orthorhombic AlLiSeBr$_2$ (No. 20); r2SCAN; theoretical band gap: 4.38 eV
tetragonal Gd$_2$RbF$_7$ (No. 127); PBE; heat of formation: -3.78 eV per atom
tetragonal Ta$_3$Hf$_3$Ge$_2$Si (No. 129); PBE; magnetization M: 0.00 μB/atom
ThMn2P2 (I4/mmm); r2SCAN; volume: 17.1 A^3/atom
cubic Nb$_3$Sb (No. 223); PBE; K$_0$: 172 GPa
orthorhombic ferrous iodide (No. 58); r2SCAN; maximum local magnetic moment: 3.48 μB; saturation magnetization: 0.00 T; magnetic energy difference ΔE = E$_{other}$ − E$_{FM}$ (lowest-energy other order): -64 meV per magnetic atom; vs experiment: FeI2 (P-3m1): ordered moment 3.7 μB (for Fe)
Rb2Cu2TiS4 (P42/mcm); r2SCAN; electronic part of the relative permittivity at the r²SCAN level: 5.07
rhombohedral Mn$_4$Ni$_3$O$_8$ (No. 166); r2SCAN+U; volume: 10.4 A^3/atom